monoclinic barium bismuth oxide [C2/m]
functional: DFT-PBEsol
remark: doubtful: the gap is so narrow that the bands may be crossed or inverted
computed bandgap: 0.1 eV

monoclinic CdHg2ZnS4 [Cm], (010)-oriented surface, 6.2 Å film
functional: PBE+D4
computed bandgap: 1.4 eV

monoclinic Hf3ZrSe7Te [Cm], sheet, 2 layers
functional: PBE+D3(BJ)
computed bandgap: 0.0 eV

Cd5STe4 [Cm]
functional: HSE06@PBE
computed bandgap: 1.0 eV

gallium monotelluride (GaTe), sheet
functional: revPBE+D3(BJ)
computed bandgap: 1.6 eV

orthorhombic P2Te3 [Pnma], (010)-oriented surface, 3.8 Å film
functional: DFT-PBE
computed bandgap: 1.2 eV

monoclinic Pd2Au3Ag [C2/m], (100)-oriented surface, 11.6 Å film
functional: DFT-r2SCAN
computed bandgap: 0.0 eV

tetragonal AgAuSn [I4mm], (100)-oriented surface, 3.7 Å film
functional: DFT-PBEsol
computed bandgap: 0.0 eV

triclinic Mo3WO12 [P1]
functional: B3LYP
computed bandgap: 3.2 eV

gallium monoarsenide (GaAs), (10-10) film, about 10 Å thick
functional: DFT (LDA)
computed bandgap: 0.9 eV

monoclinic silicon(IV) oxide (SiO2) [Cc], (010)-oriented surface, 8.7 Å film
functional: HSE06@PBE
computed bandgap: 3.7 eV
experiment: bulk SiO2 (phase not stated): band gap = 9.0 eV (indirect)

triclinic MoTe4Br [P-1]
functional: HSE06@PBE
computed bandgap: 1.2 eV

cubic elemental sulfur (S) [Pm-3m], (11-20)-oriented surface, 12.5 Å film
functional: PBEsol+D3(BJ)
computed bandgap: 0.0 eV
experiment: bulk S (orthorhombic, Fddd): band gap = 2.6 eV

triclinic In2GaAs3 [P1]
functional: WC
computed bandgap: 0.0 eV

monoclinic ScAlGaN3 [C2/c], (010)-oriented surface, 4.6 Å film
functional: DFT-PBE
computed bandgap: 0.9 eV

BN [P-6m2], sheet, 1 layer
functional: DFT-HSE06
computed bandgap: 5.6 eV
experiment: BN (P-6m2): optical gap = 6.15 eV (nanostructure, 1 layer, 4 K, deep-UV reflectance contrast)

WSeTe [P-3m1]
functional: GLLB-SC
computed bandgap: 0.3 eV

HgSbS3, sheet
functional: HSE06@PBE
computed bandgap: 2.2 eV

Li2SnN2 [P-3m1], (11-20) surface, 9.8 Å film
functional: DFT-HSE06
computed bandgap: 1.9 eV

rhombohedral InGaSSe [R3m], sheet, 4 layers
functional: PBE+D3(BJ)
computed bandgap: 0.8 eV

zinc monoxide (ZnO), (100) film, about 11 Å thick, with Cu for the outermost Zn
functional: HSEsol
remark: doubtful: a missing or small moment may come from starting with too little spin, or none
computed bandgap: 0.0 eV

L10 PtFe
functional: DFT-PBEsol
computed bandgap: 0.0 eV

hcp metallic silver [P6_3/mmc], (10-10)-oriented surface, 12.3 Å film
functional: WC
computed bandgap: 0.0 eV
experiment: bulk Ag (phase not stated): band gap = 0 eV (a metal, no gap)

rhombohedral InAlN2 [R3m], (11-20)-oriented surface, 9.9 Å film
functional: LAK
computed bandgap: 1.3 eV
experiment: Al0.5In0.5N (alloy, wurtzite, P63mc): optical gap = 2.56 eV (film, sputtered on sapphire, degenerate n-type 10^20-10^21 cm-3, Burstein-Moss shifted)

hexagonal NbSiC2 [P6_3mc], (11-20)-oriented surface, 6.4 Å film
functional: DFT-PBEsol
computed bandgap: 0.5 eV

rhombohedral germanium(II) telluride, (11-20)-oriented surface, 8.3 Å film
functional: HSE06@PBE
computed bandgap: 0.9 eV
experiment: bulk GeTe (distorted rock salt, R3m): band gap = 0.6 eV

orthorhombic WMoO6 [Amm2]
functional: HSE06@PBE
computed bandgap: 1.8 eV

FeB4 [Pnnm], (010) surface, 7.9 Å film
functional: WC
computed bandgap: 0.0 eV
experiment: bulk FeB4 (Pnnm): band gap = 0 eV (a metal, no gap)

tetragonal Ti2CoAl3 [P4mm], (110)-oriented surface, 8.2 Å film
functional: DFT-PBE
computed bandgap: 0.0 eV

KNaAu2S2 [Amm2]
functional: DFT-HSE06
computed bandgap: 2.9 eV

rhombohedral WSSe [R3m], sheet, 3 layers
functional: PBEsol+D3(BJ)-ATM
computed bandgap: 0.5 eV
experiment: WSSe (R3m): optical gap = 1.84 eV (film, 1 layer, photoluminescence band centre)

Ag2CuAl2 [Immm], (001) surface, 6.8 Å film
functional: PW91
computed bandgap: 0.0 eV